Simulation summary

At the r²SCAN level, the (114) tetragonal calcium tungsten oxide surface shows a surface energy per unit area of 0.7 J/m2.
At the r2SCAN+rVV10 level, Th2OsSn [P21/m] shows a computed electronic band gap of 0.0 eV.
At the HSE level, chalcopyrite magnesium silicon nitride [I-42d, #122] shows a computed electronic band gap of 4.7 eV. Measurements on MgSiN2 (wurtzite-type superstructure, orthorhombic, Pna21) find a band gap of 5.6 eV (powder, X-ray absorption and emission spectroscopy).
At the r²SCAN level, the (010) τ7-Fe$_2$Al$_3$Si$_3$ surface (no spin) shows a surface energy per unit area of 1.5 J/m2.
At the r²SCAN level, Tb3Ir2Ge3 [Cmcm] shows a volume per atom of 20 Å3/atom.
According to r²SCAN, the (102) MgAl$_2$SiN$_4$ surface [I-42m, #121] has a surface energy per unit area of 2.4 J/m2.
At the r²SCAN level, C11b FeAl$_2$ (no spin) shows a modulus of rigidity of 132 GPa and a modulus of elasticity of 312 GPa.
At the r²SCAN level, KMgP [P6$_3$/mmc, #194] shows a modulus of rigidity of 22 GPa and a modulus of elasticity of 54 GPa.
At the r2SCAN+U level, CrTi$_2$F$_9$ [C2, #5] shows a maximum local magnetic moment of 2.38 μ_B, a magnetisation μ$_{0M}$ of 0.07 T and a magnetic energy difference ΔE = E$_{other}$ − E$_{FM}$ (lowest-energy other order) of -18 meV per magnetic atom.
At the r2SCAN+U level, CuMoO4-III [P-1] shows an enthalpy of formation of -1.6 eV per atom. As measured, CuMoO4 (P-1) has a formation enthalpy of -225 kcal/mol (298 K).
According to PBEsol+DMFT at 600 K with no U on the anions and a fixed double counting, Ti5ON4 [Immm] (double counting: fixed, bands: pbesol, kelvin: 600) has a magnetic-ion contribution to the states at the poorer edge of the DMFT gap (0 if there is no gap or a wide band sets it) of 0.00 %.
At the HSE06 with spin-orbit coupling level, CaInSb [Cmcm] shows a computed electronic band gap of 0.0 eV.
At the HSE level, SrMnSnS$_4$ [Fdd2, #43] shows a computed electronic band gap of 3.0 eV.
According to r²SCAN, the (11-20) surface of C14 WBe2 [P63/mmc] has a surface energy per unit area of 3.5 J/m2.
According to r2SCAN+rVV10, silver hexafluorotantalate [R-3, #148] has an incompressibility of 20 GPa.
At the r²SCAN level, Mn$_7$PdN$_2$ [P4/mmm, #123] shows a mass per unit volume of 6.82 g/cm^3, an energy relative to competing phases of 6 meV per atom, a cohesive energy (E$_{coh}$) of 4.05 eV per atom and a density of states at the Fermi energy of 0.39 per eV per atom.